Simulation summary

## Zn₃MgNa₂K₂P₄ (space group Fmm2, orthorhombic), uniaxial [100] strain of +2%
PBEsol+U results
V/N: 21 A^3/atom

## Ga₃InAs₂N₂ (space group Pm, monoclinic)
DFT (LDA) results
remark: doubtful: it includes the strain energy of another functional's geometry
formation energy: -0.2 eV atom⁻¹

## AuBa₂ (space group Fm3̄m, cubic)
DFT-HSE06 results
formation energy: -0.4 eV atom⁻¹

## BeRbP (space group P6̄m2, hexagonal)
DFT-HSE06 results
theoretical band gap: 1.7 eV

## GaAs (space group P6₃/mmc, hexagonal)
DFT (LDA) results
V/N: 18 A^3/atom
experiment: GaAs (F-43m): volume = 22.59 Å³/atom (diffraction)

## NiAs-type CuSn (space group P6₃/mmc, hexagonal), -1.2% (101̄0) biaxial strain
DFT-r2SCAN results
cell length c: 4.953 Å
D_calc: 8.234 g/cm³
mean nearest-neighbour (NN) spacing: 2.584 Å
minimum distance from Sn to its nearest neighbors: 2.691 Å
longest Sn bond length in the first coordination shell: 2.694 Å
strain along the (101̄0) plane normal: 1.291 %
experiment: unstrained CuSn (NiAs type, P63/mmc): a = 4.198, c = 5.096 Å

## Al₂CuNi (space group P4/mmm, tetragonal)
DFT-r2SCAN results
remark: without LO-TO splitting
maximum zone-center phonon frequency (no LO-TO splitting): 356 cm-1

## Ga₅In₂P₃As₄ (space group R3m, rhombohedral)
PET-OMat-S (machine-learned potential) results
remark: without LO-TO splitting
maximum zone-center phonon frequency (no LO-TO splitting): 350 cm-1

## MgSe (space group P4₂/mnm, tetragonal)
DFT-PBEsol results
min. optical phonon freq. at Γ (imag. as negative): 22.38 cm-1
mean electronic dielectric constant ε∞: 4.522
orientationally averaged refractive index in the long-wavelength limit: 2.127
Δn (ne − no): -0.005
experiment: MgSe (phase not stated): refractive index = 2.44 (at 589 nm); MgSe (rock-salt, Fm-3m): electronic permittivity = 5.95

## CdPbSSe (space group R3m, rhombohedral)
PET-MAD-S 1.6 (machine-learned potential) results
formation energy: -0.7 eV atom⁻¹

## Nb₅Ti (space group C2/m, monoclinic)
DFT-PBEsol results
density of states N(E) averaged over approximately EF ± 0.2 eV: 1.536 states/eV per atom
isotropic shear modulus μ (Hill approximation): 30.25 GPa
VRH-averaged elastic modulus E: 85.63 GPa
Poisson's ratio νH in the Hill approximation: 0.415
polycrystalline P-wave velocity: 5.056 km s⁻¹
vt (polycrystal): 1.923 km s⁻¹

## Sn₂Ir₂Ba (space group I4/mmm, tetragonal)
SevenNet-l3i5 (machine-learned potential) results
formation energy: -0.4 eV atom⁻¹

## BN (space group F-43m), +3% shear strain between [110] and [001]
CHGNet 0.3.0+D3(BJ) (machine-learned potential) results
E(ε) − E(0): 4.179 meV atom⁻¹
τ: 8.000 GPa

## Mo2Ru (space group Fd-3m)
revTPSS results
density of states N(E) averaged over approximately EF ± 0.4 eV: 0.734 states/eV per atom

## TlIn₂Hf (space group I4̄m2, tetragonal)
PET-OMat-S (machine-learned potential) results
V/N: 23 A^3/atom

## As₂OS₂ (space group Cmc2₁, orthorhombic)
HSE06+D3(BJ) results
V/N: 19 A^3/atom